formula & space group & system & functional & remark & result & observed \\
\hline
SnGeO$_{4}$ & P2/c & +2% (001) biaxial strain & DFT-PBEsol & - & calculated smallest direct gap 0.912 eV & - \\
SnGe$_{2}$O$_{6}$ & C2 & ε$_{biax}$ = +2% in the (010) plane, all other strains zero & DFT-PBEsol & - & mean distance to the nearest neighbour 1.790 Å; longest distance from O to its first shell of neighbours 1.953 Å & - \\
Zn7SeSTe5 & Cm & - & DFT (r2SCAN) & - & hole mass (harmonic mean over directions) 0.253 m_e & - \\
CuMnO$_{2}$ & P$\bar{1}$ & ε$_{biax}$ = +2.4% in the (100) plane, all other strains zero & DFT-PBEsol & - & mean electron mass 0.89 m_e & - \\
4H-ZnS & - & - & DFT-PBE & - & volume 20.2 Å³/atom & volume = 19.81 Å³/atom (4-layer polytype, diffraction) \\
Hf3FePd2Ga3 & P-6 & - & DFT-PBE & - & energy of formation -0.66 eV/atom & - \\
MnNiF$_{4}$ & P4/nbm & - & optB86b-vdW & doubtful & density of states within about 0.4 eV of the Fermi level 0.537 states/eV per atom; spin polarisation near the Fermi level 100 % & - \\
theta-Al2O3 & C2/m & +1% biaxial strain in the (001) plane & DFT-PBEsol & - & longest distance from O to its first shell of neighbours 2.016 Å; strain normal to the (001) plane -0.523 % & - \\
AlB$_{2}$P$_{3}$ & P3m1 & - & HSE06@PBE & - & calculated band gap 0.95 eV & - \\
LuSi$_{2}$NbO$_{8}$ & I$\bar{4}$m2 & - & DFT (LDA) & - & mean electron mass 1.98 m_e & - \\
Ba$_{3}$SrZr$_{2}$O$_{8}$ & Amm2 & uniaxial strain ∥ [001]: +1.5% & rigid-ion Morse (force field) & - & volume 16.9 Å³/atom & - \\
α-GaPO$_{4}$ & - & -0.75% (0001) biaxial strain & HSE06@PBE & - & calculated smallest direct gap 6.466 eV & unstrained GaPO4 (P3121): band gap = 7.1 eV \\
Pt$_{2}$GeSi & P2$_{1}$/m & -1.5% (010) biaxial strain & DFT-PBEsol & - & volume 15.4 Å³/atom & - \\
AlB$_{5}$N$_{6}$ & R3 & at 4 GPa & DFT-PBEsol & - & hole mass (harmonic mean over directions) 0.758 m_e & - \\
TaNbS$_{5}$ & I4mm & - & DFT-PBEsol & - & volume 33.6 Å³/atom & - \\
BaCaZr2O6 & Amm2 & - & DFT (r2SCAN) & doubtful: it includes the strain energy of another functional's geometry & energy relative to the P4/mmm (form 1) structure -22.77 meV/atom & - \\
Al$_{2}$AsSb & R3m & - & DFT-PBE & - & calculated band gap 0.36 eV & - \\
Na$_{2}$Au$_{2}$TeSe & P4mm & at 1.5 GPa & DFT-PBEsol & - & volume 22.0 Å³/atom & - \\
ReMoO$_{5}$ & Cc & at 2 GPa & DFT-PBE & - & volume 11.6 Å³/atom & - \\
YF3 & Pm-3m & - & PW91 & - & mean electron mass 0.66 m_e & - \\
Co2B & I4/mcm & +3% biaxial strain in the (001) plane & DFT (LDA) & - & volume 8.4 Å³/atom & unstrained Co2B (I4/mcm): volume = 8.85 Å³/atom (diffraction) \\
ScCu$_{2}$ & P6/mmm & at 3 GPa & vdW-DF-cx & without LO-TO splitting & top optical phonon 261 cm-1 & - \\
Bi2CoAlO6 & Pmm2 & -1.6% biaxial strain in the (001) plane & rev-vdW-DF2 & not the ground state & largest spin moment on one atom 2.815 μB; energy relative to the unstrained cell 5.576 meV/atom; mean in-plane stress, positive in tension -4.290 GPa & - \\
Pt$_{2}$Ge & Pnma & - & revPBE & - & density of states within about 0.4 eV of the Fermi level 0.252 states/eV per atom & - \\
MgZnSe2 & Cm & +2.4% uniaxial strain along [001], other dimensions held & DFT-PBEsol & - & mean electron mass 0.14 m_e & - \\
Ge$_{5}$Si & Imm2 & +0.75% (001) biaxial strain & DFT (LDA) & - & hole mass (harmonic mean over directions) 0.087 m_e; energy relative to the unstrained cell 1.076 meV/atom; mean in-plane stress, positive in tension 1.074 GPa & - \\
SrHfO$_{3}$ & Imma & uniaxial strain ∥ [100]: +1% & DFT-PBEsol & - & longest distance from Sr to its first shell of neighbours 2.620 Å; mean transverse strain -0.228 % & - \\
Pt2NiCuAl5 & P3m1 & +1.5% uniaxial strain along [0001] & PET-MAD-S 1.6 (machine-learned potential) & - & volume 16.4 Å³/atom & - \\
CoZnOS & P3m1 & -1.2% (0001) biaxial strain & DFT-PBEsol & - & strain normal to the (0001) plane 0.885 % & - \\
WMo$_{3}$Se$_{8}$ & P$\bar{6}$m2 & - & LAK & - & hole mass (harmonic mean over directions) 0.991 m_e & - \\
HfZrC$_{2}$ & R$\bar{3}$m & - & MS2 & - & calculated band gap 0.00 eV & - \\
hcp Co & P63/mmc & +2% uniaxial strain along [0001] & DFT-PBEsol & - & volume 10.4 Å³/atom & unstrained Co (P63/mmc): volume = 11.07 Å³/atom (diffraction) \\